{"formula": "orthorhombic Zn2CdSe3", "sg": "Imm2, orthorhombic", "case": "pressure: 1 GPa", "xc": "DFT-r2SCAN", "remark": "without LO-TO splitting", "top optical phonon [cm⁻¹]": 223}
{"formula": "hcp Co", "sg": "P63/mmc, hexagonal", "case": "under +1.5% shear between [1-100] and [0001]", "xc": "PET-OMat-S (machine-learned potential)", "remark": "without LO-TO splitting", "top optical phonon [cm⁻¹]": 265}
{"formula": "AlIn3Si2S2", "sg": "C2", "xc": "PET-MAD-S 1.6 (machine-learned potential)", "bulk modulus [GPa]": 58}
{"formula": "monoclinic Zn2CdMgTeSe3", "sg": "Cm, monoclinic", "case": "under +1.5% shear between [010] and [001]", "xc": "DFT-r2SCAN", "mean distance to the nearest neighbour [Å]": 2.530, "shortest distance from Zn to its first shell of neighbours [Å]": 2.463, "longest distance from Zn to its first shell of neighbours [Å]": 2.640}
{"formula": "sphalerite (ZnS)", "case": "uniaxial [001] strain of -3%, laterally clamped", "xc": "PET-OMat-S (machine-learned potential)", "energy relative to the unstrained cell [meV/atom]": 5.517, "uniaxial stress, positive in tension [GPa]": -2.998}
{"formula": "rock-salt GaTe", "case": "(001) biaxial strain, ε_∥ = +2.25%, ε_⊥ = 0", "xc": "PBEsol+SOC", "density of states within about 0.2 eV of the Fermi level [states/eV per atom]": 0.424, "mean Fermi velocity [10⁵ m/s]": 10.72}
{"formula": "tetragonal Ni2LaGe2", "sg": "I4/mmm, tetragonal", "xc": "HISS+SOC", "calculated band gap [eV]": 0.0, "experiment": "band gap 0 eV (a metal, no gap)"}
{"formula": "Y2ZnSi", "sg": "Amm2", "xc": "HSE12", "density of states within about 0.2 eV of the Fermi level [states/eV per atom]": 0.594, "mean Fermi velocity [10⁵ m/s]": 3.053}
{"formula": "trigonal PdCsO6I", "sg": "P312, trigonal", "xc": "DFT-HSE06", "energy of formation [eV per atom]": -0.6}
{"formula": "monoclinic Sr2N2F", "sg": "C2/c, monoclinic", "xc": "DFT-HSE06", "lowest optical phonon at the zone centre (negative if imaginary) [cm⁻¹]": 93.42}
{"formula": "LiNbO3-type TiZnO3", "case": "-3% [0001] uniaxial strain", "xc": "r2SCAN+D3(BJ)-ATM", "remark": "without LO-TO splitting", "top optical phonon [cm⁻¹]": 794}
{"formula": "tetragonal GaMnGe", "sg": "P4/nmm, tetragonal", "xc": "DFT-r2SCAN", "remark": "without LO-TO splitting", "top optical phonon [cm⁻¹]": 256}